First-principles data

BaSrPt2O6 (space group Amm2); DFT-LDA (remark: doubtful: it includes the strain energy of another functional's geometry); formation energy per atom -1.94 eV/atom
CaGa4 (space group I4/mmm); r²SCAN+D3(BJ); formation energy per atom -0.43 eV/atom
Ba2Rh2Si5Ge (space group Amm2); GGA-PBEsol; formation energy per atom -0.63 eV/atom
Al4Nb7Mo (space group I4/mmm); HSE; formation energy per atom -0.21 eV/atom
ordered Si0.5Ge0.375Sn0.125 (space group Pm); HSE; formation energy per atom 0.08 eV/atom
Sn2Mg2S3Se (space group Pmm2); HSE; formation energy per atom -0.74 eV/atom
C15 MgZn2 (space group Fd-3m); HSE (remark: doubtful: it includes the strain energy of another functional's geometry); formation energy per atom -0.11 eV/atom [observed: MgZn2 (P63/mmc): formation enthalpy = -32.7 kJ/mol, or -0.113 eV/atom (298 K, tin solution calorimetry)]
InGa2SbAs2 (space group Imm2); r²SCAN+D3(BJ) (remark: doubtful: it includes the strain energy of another functional's geometry); formation energy per atom -0.30 eV/atom
Ce2TeH4 (space group R-3m); r²SCAN; formation energy per atom -0.89 eV/atom
AlB4P5 (space group R3m); GGA-PBEsol; formation energy per atom -0.30 eV/atom
ZnLaYAl (space group F-43m); DFT-LDA; formation energy per atom -0.33 eV/atom
Y3ScGe4 (space group Cm); DFT-LDA (remark: doubtful: it includes the strain energy of another functional's geometry); formation energy per atom -0.93 eV/atom
Cs2VF4 (space group I4/mmm); DFT-LDA; formation energy per atom -3.02 eV/atom
BaIr2Ni (space group R-3m); HSE; formation energy per atom -0.07 eV/atom
Mg2LuAg (space group F-43m); optB86b-vdW; formation energy per atom -0.13 eV/atom
EuIrCuZn (space group R3m); GGA-PBEsol; formation energy per atom -0.24 eV/atom